Ag5Cd3Al4 (space group P-6m2, #187) / DFT (PBEsol) / density: 7.92 g/cm³ / energy above competing phases: 26 meV/atom / states at Fermi level: 0.26 per eV per atom
Ba2CaH6 (space group Cmce, #64) / r2SCAN+rVV10 / energy of formation: -0.6 eV/atom
InAlO3 (space group Pna21, #33) / HSE06 hybrid DFT / computed band gap: 4.2 eV
Cs2InGaTeS3 (space group C2/c), ion: Cs, by: vacancy, directions: 1 / a search for hops corrected in HSE06 (with a learned potential, which alone relaxed some or all structures) / migration barrier for Cs by vacancies along the easiest path, by HSE06: 0.42 eV
Ag4CdHf2OF12 (space group C2/m, #12) / r2SCAN+rVV10 / computed band gap: 2.1 eV
V8Si8As7Te (space group P4mm) / revTPSS / energy of formation: -0.5 eV/atom
HgIn15O24 (space group P1, #1) / r2SCAN meta-GGA / bulk modulus: 164 GPa
pyrochlore Dy2Hf2O7 / r2SCAN+rVV10 / electrons' distance to the next band at their edge: 2.03 eV / holes' least distance to the next band, among the states near their edge: 0.00 eV / hole mass in the lightest direction: 1.35 mₑ / hole mass in the heaviest direction: 1.35 mₑ / distance from the holes' edge to the other spin's: 0.00 eV / holes' distance to the next band at their edge: 0.00 eV
Sn2(BF4)F3 (space group Pnma, #62) / r2SCAN+rVV10 / net moment: 0.0 μB/atom
Bi2Mg3O6 (space group C2/m, #12) / r2SCAN meta-GGA / energy of formation: -2.0 eV/atom
Na3BiTe3 (space group P213, #198) / r2SCAN+rVV10 / bulk modulus: 18 GPa
CsInO2 (space group R-3m, #166) / r2SCAN meta-GGA / volume: 17 Å³/atom
NdSmAl2O6 (space group R32) / r2SCAN meta-GGA / shear modulus: 125 GPa / Young's modulus: 313 GPa
tungsten(VI) oxide (space group Pbcm, #57) / HSE06 hybrid DFT / density: 6.94 g/cm³; vs lab value: WO3 (P21/c): density = 7.16 g/cm³
PbHg2Sc3Hf3N5 (space group P3m1, #156) / r2SCAN meta-GGA / energy of formation: -1.5 eV/atom
WSeS (space group Pnnm) / r2SCAN meta-GGA / computed band gap: 1.3 eV; vs lab value: WSeS (P3m1): optical gap = 1.84 eV (film, 1 layer, photoluminescence band centre)
LiSc8(NH)(NH2)3F20 (space group P1, #1) / HSE06 hybrid DFT / computed least direct gap: 4.67 eV
Li2LaGeN3 (space group C2/m, #12) / HSE06 hybrid DFT / energy of formation: -0.7 eV/atom
BaSrSc8Os6Sb2 (space group P4mm) / r2SCAN meta-GGA / energy of formation: -0.6 eV/atom
Y4N3 (space group R-3m) / r2SCAN+rVV10 / bulk modulus: 117 GPa
rubidium perrhenate (space group Pnma, #62) / r2SCAN+rVV10 / bulk modulus: 24 GPa; vs lab value: RbReO4 (I41/a): bulk modulus = 19.5 GPa (synchrotron powder XRD in a diamond-anvil cell)
Tl2InAlP4 (space group I-4, #82) / r2SCAN meta-GGA / shear modulus: 34 GPa / Young's modulus: 88 GPa
GdHf6NbO16 (space group P1, #1) / HSE06 hybrid DFT / computed band gap: 4.4 eV
π-yttrium borate / HSE06 hybrid DFT / computed least direct gap: 7.20 eV / computed band gap with spin-orbit coupling: 7.19 eV
TlBiO3 (space group Pca21) / r2SCAN+rVV10 / volume: 16 Å³/atom
La2Ti3O9 (space group Cm) / r2SCAN meta-GGA / shear modulus: 87 GPa / Young's modulus: 225 GPa
La3AlN (space group P63/mmc, #194) / r2SCAN meta-GGA / bulk modulus: 59 GPa
PdZn (space group Pnma, #62) / r2SCAN meta-GGA / energy of formation: -0.5 eV/atom
TiNbN2 (space group R-3m), (10-17) surface / DFT (PBEsol) / surface energy: 2.0 J/m2
Ca2BiCl (space group I41/amd, #141) / r2SCAN meta-GGA / shear modulus: 15 GPa / Young's modulus: 38 GPa
Cd16PdTe16 (space group I-43m, #217), (321)-oriented surface / r2SCAN meta-GGA / surface energy: 0.4 J/m2
LaZr3N5 (space group P2/m, #10) / r2SCAN meta-GGA / net moment: 0.0 μB/atom